Formula, Symmetry, System, lab value, Functional, Atomic volume [A^3/atom]
monoclinic O8Si3Te, #5, -, -, DFT (PBE), 16.0
rock-salt InSb, Fm-3m, -, InSb (F-43m): volume = 33.85 Å³/atom (diffraction), SevenNet-l3i5 (machine-learned potential), 29.0
trigonal Se (selenium), #152, (0001)-plane biaxial strain: -0.8%, unstrained Se (P3121): volume = 26.10 Å³/atom (diffraction), PBE+D3(BJ), 24.2
La3Al, Pm-3m, -, -, DFT-LDA, 28.2